Simulation summary

Compound; Space group; Method; Result; experiment
PtSnTe4; P2/m, #10; GGA-PBEsol; E_form -0.17 eV/atom; -
GaAlN2; P3m1; GGA-PBEsol; "lowest zone-centre optic mode frequency (negative when imaginary) 181.2 cm^-1; basal-plane (⊥ c) lattice thermal conductivity at room temperature 198.6 W m-1 K-1"; -
TlKGeCl5Br; Imm2, #44; DD-RSH-CAM; calculated direct band gap 4.252 eV; -
Cd5Hg3S8; P3m1; GGA-PBEsol; E_form -0.48 eV/atom; -
Ag3PS4; Pmn21, #31; MACE-MPA-0 (machine-learned potential); atomic volume 22.2 Å³/atom; volume 21.32 Å³/atom (diffraction)
Tl2SiSe3; P-1, #2; HSE06 hybrid DFT; longest Si–X distance (X = first-shell neighbor) 2.322 angstrom; -
InCuIrZr; F-43m, #216; optB86b-vdW; atomic volume 17.0 Å³/atom; -
Al2Pt3Ca; P6/mmm, #191; RPA@r2SCAN; E_form -1.04 eV/atom; -